We ran HSE06 hybrid DFT on ordered Zr0.5Ti0.5MoSi in P4mm and found that its mean atomic volume is 16.1 Å3/atom.
When ScLiSTe in Cc is calculated with vdW-DF3-opt1, the mean atomic volume is 27.0 Å3/atom.
When ordered Cs0.25K0.75H in I4/mmm is calculated with PET-OMat-S+D3(BJ) (machine-learned potential), the bulk modulus is 14 GPa.
We ran MS-PBEl on CdZnZrLu in I4/mmm and found that its mean atomic volume is 21.3 Å3/atom.
When BiSr2SbO6 in R-3 is calculated with r2SCAN meta-GGA, the lattice constant a is 6.005 Å, the c-axis length is 14.22 Å, the mass per unit volume is 6.755 g/cm^3, the average nearest-neighbor distance ⟨dNN⟩ is 2.131 Å, the shortest Bi–X distance (X in the first shell) is 2.329 Å and the maximum first-shell Bi–neighbour separation r_max is 2.329 Å.
When TiCs2F4Cl2 in C2/m is calculated with PET-OMat-S (machine-learned potential) (remark: doubtful: it relaxed to a cell whose proportions differ from the given one's by over 8%), the minimum optical phonon frequency ω_min at the Γ point (imaginary modes negative) is 43.11 cm⁻¹.
We ran DFT-LDA on LiRbS in F-43m and found that its E_form is -1.10 eV per atom.
We ran DFT (PBEsol) on Cd6SeTe5 in P-4m2 and found that its θD from elastic constants is 163.2 K.
We ran WC on Ba2LaRuO6 in R-3 (+2% uniaxial strain along [11-20]) (remark: not the ground state) and found that its largest local magnetic moment (spin contribution) is 1.859 μB. Experiment gives unstrained Ba2LaRuO6 (P-1) an ordered moment of 1.96 μB (powder, for Ru, neutron diffraction).
When MoW2Si6 in Fmmm is calculated with HISS, the calculated band gap is 0.00 eV.
We ran r2SCAN+rVV10 on TiO2 in Pmmn and found that its calculated lowest direct bandgap is 3.453 eV. When TiO2 (anatase, I41/amd) is measured, the smallest direct gap is 3.98 eV (experiment quoted from earlier work).
When CsLiSeO4 in F-43m is calculated with v2-sregTM (remark: doubtful), the directionally averaged hole effective mass (harmonic mean) is 2.807 m₀.
When Ga4AlP3Sb2 in R3m is calculated with HISS, the calculated band gap is 0.67 eV.
We ran DFT-LDA on ordered HfSSe0.5Te0.5 in P3m1 and found that its mean atomic volume is 22.9 Å3/atom.
We ran HSEsol on YLaMg4 in F-43m and found that its mean atomic volume is 26.7 Å3/atom.
When Au2Pd3Ti in Cmmm is calculated with HSE06 hybrid DFT (remark: without LO-TO splitting), the maximum zone-center phonon frequency (no LO-TO splitting) is 219 cm⁻¹.
We ran DFT (PBEsol) on ordered Sc0.5In0.5N in R-3m (at 15 GPa) and found that its mean atomic volume is 11.1 Å3/atom.
We ran DFT (PBEsol) on Zr2TiMgC in P4/mmm and found that its density of states within about 0.2 eV of the Fermi energy is 0.631 states/eV per atom, its GH is 88.19 GPa, its Young's modulus (Voigt–Reuss–Hill average) is 215.9 GPa, its single-crystal elastic constant C11 is 290.6 GPa, its single-crystal elastic constant C12 is 46.56 GPa and its single-crystal elastic constant C13 is 62.35 GPa.
When SnLiAs in R-3m (-2% biaxial strain in the (10-10) plane) is calculated with r2SCAN meta-GGA, the minimum optical phonon frequency ω_min at the Γ point (imaginary modes negative) is 61.78 cm⁻¹.
When In2Ga2SbAs3 in R3m is calculated with DFT (PBEsol), the calculated band gap is 0.00 eV.
When ordered Zr0.5Ti0.5Se2 in P-1 is calculated with r2SCAN meta-GGA, the E_form is -1.32 eV per atom.
We ran HSE06 hybrid DFT on NbF4 in I4/mmm (-1% uniaxial strain along [100]) and found that its calculated band gap is 0.00 eV.
When ordered Mg0.4Zn0.6O in I-4m2 (at 6 GPa) is calculated with r2SCAN0, the calculated band gap is 4.29 eV. When Mg0.4Zn0.6O (alloy, wurtzite, P63mc) is measured, the optical gap is 4.35 eV (film, 298 K, direct-gap plot, excitonic edge, barrier layer, optical transmittance).
When PbCoNb in F-43m (on the lattice of NbIrPb) is calculated with DFT (PBEsol), the net magnetic moment μ is 0.00 Bohr magnetons per atom.
We ran r2SCAN meta-GGA on SnC in P3m1 (+1.6% biaxial strain in the (0001) plane) and found that its ε⊥ (normal to the (0001) plane) is -0.545 %.
When PbBaO3 in R-3 is calculated with HISS+SOC, the calculated lowest direct bandgap is 3.951 eV.
When TiLi2K2Se4 in C222 (+1.5% shear strain between [100] and [001]) is calculated with B3LYP, the calculated band gap is 3.08 eV.
When TiLi2N2 in P-3m1 (+2.4% uniaxial strain along [1-100]) is calculated with DFT-LDA, the calculated lowest direct bandgap is 1.299 eV.
When AgAuAlGaSe4 in I-4 is calculated with DFT (PBEsol), the maximum phonon frequency at Γ (simulation cell) is 337.1 cm⁻¹.
When ZrTi2ZnIn2 in I4/mmm is calculated with HSE06 hybrid DFT, the minimum optical phonon frequency ω_min at the Γ point (imaginary modes negative) is 73.08 cm⁻¹.
When PtPd2K2Te4 in C2/m is calculated with HSE06 hybrid DFT, the mean Pt–neighbor distance (4 nearest neighbors) is 2.624 Å and the mean Pd–neighbor distance (4 nearest neighbors) is 2.621 Å.
We ran PBEsol+D3(BJ) on Ga4NAs3 in Amm2 and found that its mean atomic volume is 19.3 Å3/atom.